{"compound": "LiAgNi2O4", "space_group": "P63/mmc, hexagonal", "method": "DFT-r2SCAN", "computed k-mesh bandgap (can be wider than the actual bandgap, values under 0.1 eV given as 0) [eV]": 0.00}
{"compound": "GaAlBP3", "space_group": "P3m1, trigonal", "method": "WC", "computed energy gap [eV]": 0.84}
{"compound": "Al2AsSb", "space_group": "Pmm2, orthorhombic", "method": "SevenNet-0+D3(BJ) (machine-learned potential)", "remark": "without LO-TO splitting", "ω_max(Γ) [cm^-1]": 336}
{"compound": "SrSe", "space_group": "Fm-3m, cubic", "system": "lattice fixed to that of CaSe", "method": "DFT-PBEsol", "mean distance to the closest neighbouring atom [Å]": 2.938, "average distance from the Sr site to its 6 nearest neighbors [Å]": 2.938}
{"compound": "InGa3O6", "space_group": "R-3", "system": "R-3 order with 50% unlike pairs", "method": "GFN1-xTB (tight binding)", "total-energy difference E − E(ordered R3) [meV per atom]": 6.598}
{"compound": "Ni3Cu3Sn2", "space_group": "R-3m", "system": "at 5 GPa", "method": "PET-OMat-S (machine-learned potential)", "V/N [A^3/atom]": 13.2}
{"compound": "Pb2HfTiO6", "space_group": "P4/mmm, tetragonal", "method": "DFT-PBEsol", "mh* (harmonic average over directions) [m_e]": 0.419}
{"compound": "CuAu-ordered AlInAs2", "system": "biaxially strained by -1.2% in the (001) plane", "method": "HSE06@PBE", "computed minimum vertical band gap [eV]": 1.430}
{"compound": "WTe2", "system": "two-dimensional (2D) nanosheet, uniaxial Δa/a0 = -1.5%, with a the shortest lattice vector", "method": "DFT-PBE", "mh* (harmonic average over directions) [m_e]": 0.420, "strain energy per atom [meV per atom]": 2.373, "2D uniaxial stress σ (positive in tension) [N/m]": -1.405}
{"compound": "CsMnP", "space_group": "P4/nmm, tetragonal", "system": "ferromagnetic configuration", "method": "DFT-PBEsol", "computed energy gap [eV]": 0.00}
{"compound": "La2O3", "space_group": "P6/mmm, hexagonal", "system": "under biaxial strain of +2% in the (0001) plane, other dimensions fixed", "method": "DFT-r2SCAN", "strain energy per atom [meV per atom]": 9.863, "⟨σ∥⟩ (tension positive) [GPa]": 3.619}
{"compound": "fcc Ca", "space_group": "Fm-3m, cubic", "method": "PET-OMat-S (machine-learned potential)", "V/N [A^3/atom]": 42.1, "measured": "volume = 43.63 Å³/atom (299 K, diffraction)"}
{"compound": "In2GaPAs2", "space_group": "Imm2, orthorhombic", "method": "PET-OMat-S (machine-learned potential)", "incompressibility [GPa]": 55}
{"compound": "cubic BaSnO3", "space_group": "Pm-3m, cubic", "system": "[001] axis strained uniaxially by -1%", "method": "GLLB-SC", "electron effective mass m* [m_e]": 0.21, "measured": "BaSnO3 (Pm-3m): electron mass = 0.35 m_e (film, 9e+19 carriers per cm³, La-doped, heteroepitaxial on SrTiO3, IR spectroscopy)"}
{"compound": "YScAlN3", "space_group": "P3m1", "method": "DFT (LDA)", "direction-averaged optical dielectric constant": 9.655}
{"compound": "Fe2O3", "space_group": "R-3c", "system": "-4.5% biaxial strain in the (0001) plane", "method": "PBE+U", "magnetic moment [Bohr magnetons per atom]": 1.01, "measured": "unstrained Fe2O3 (γ): saturation moment per atom = 0.46 μB"}
{"compound": "In3Al2GaS6", "system": "two-dimensional (2D) nanosheet", "method": "DFT-PBEsol", "remark": "doubtful", "ionization potential [eV]": 6.72}
{"compound": "WTiO4", "space_group": "Cmmm, orthorhombic", "method": "DFT-PBE", "V/N [A^3/atom]": 11.1}
{"compound": "K2LaLuTe4", "space_group": "C2/m", "method": "DFT-PBE", "computed minimum vertical band gap [eV]": 1.475}
{"compound": "PbTiO3", "space_group": "Pm-3m, cubic", "system": "lattice fixed to that of PbZrO3", "method": "DFT-PBEsol", "computed minimum vertical band gap [eV]": 1.735}
{"compound": "SnVS2Se2", "system": "two-dimensional (2D) nanosheet, lattice fixed to that of SnHfS2Se2", "method": "DFT-r2SCAN", "electron work function [eV]": 6.16}
{"compound": "ScAuZn", "space_group": "Cmcm, orthorhombic", "method": "DFT-PBEsol", "DOS within ~0.2 eV of EF [states/eV per atom]": 0.414, "Voigt–Reuss–Hill shear modulus [GPa]": 40.21, "Hill-averaged Young's modulus [GPa]": 107.8, "νH": 0.340, "longitudinal wave speed cL in a polycrystal [km/s]": 4.137, "S-wave velocity of the polycrystalline material [km/s]": 2.037}
{"compound": "CdHgS2", "space_group": "P-4m2", "system": "+2% uniaxial strain along [110]", "method": "Stillinger-Weber (force field)", "strain energy per atom [meV per atom]": 2.117, "applied uniaxial stress (σ > 0 for tension) [GPa]": 1.371}
{"compound": "Mn3AgN", "space_group": "P-4m2", "system": "+2% biaxial strain in the (001) plane, other dimensions held", "method": "DFT-PBEsol", "remark": "doubtful", "strain energy per atom [meV per atom]": 8.570}